crystal, symmetry, system, method, remark, calculated bandgap energy [eV], observed
AuZn5, #216, -, PBEsol, -, 0.00, -
HfSn3S4Se4, #6, -, HSE06, -, 0.55, -
Rb4AuI2Cl, #10, -, HSE06, -, 3.91, -
CaScZn2Ge2, P-3m1, -, AM05, -, 0.00, -
Fe4Ir2GaSn, #115, -, r2SCAN, -, 0.00, -
Fr2TiH6, #164, -, HSE06, -, 3.05, -
Pb2SO, #51, lattice parameters set to Ba2SO values, HSE06, doubtful: so small a gap may close between the k-points, 0.04, -
SrLa2RuO6, #148, -, r2SCAN, -, 0.75, -
h-ditungsten trinitride, -, -, HSE03, -, 0.00, -
C4H6N2Se2Ge, #59, -, optPBE-vdW, -, 3.21, -
SnTe, Pnma, +2.4% biaxial strain in the (100) plane, HSE06, -, 0.96, "unstrained SnTe (phase not stated): band gap = 0.3 eV (4 K, approximate)"
Ti4NbCo5, #123, "biaxially strained by -2.4% in the (100) plane, cell otherwise fixed", PBEsol, -, 0.00, -
In3Al3Sb2As4, #156, -, r²SCANh, -, 0.98, -
C26H12S8, #2, under an applied pressure of 2 GPa, DD-r²SCANH, -, 2.29, -
Ir3Au, #166, -, SCAN, -, 0.00, -
Mg4IrPtAl2, #187, under an applied pressure of 2 GPa, optB88-vdW, -, 0.00, -
PtAl4Ge, P4/mmm, -, r2SCAN, -, 0.00, -
ordered GaP0.6As0.4, #5, applied [010]–[001] shear of +1.12%, GLLB-SC, -, 1.99, "unstrained GaP0.6As0.4 (alloy, F-43m): band gap = 2.1 eV (300 K)"
GeSi2O6, #21, "(001) biaxial strain, ε = -0.8%", HSE06@PBE, -, 6.66, -
LuBiC3N6, #146, "(0001) biaxial strain, ε = +1%", LAK, -, 3.39, -
Na2H4GaO4Cl, #129, -, mBJ, -, 7.46, -
Mg2RhAl3, #166, under an applied pressure of 5 GPa, r²SCAN+SOC, -, 0.00, -
carbon diselenide, #136, under an applied pressure of 2 GPa, HSE06, -, 2.22, -
Pd12InSn2, #87, -, PBEsol, -, 0.00, -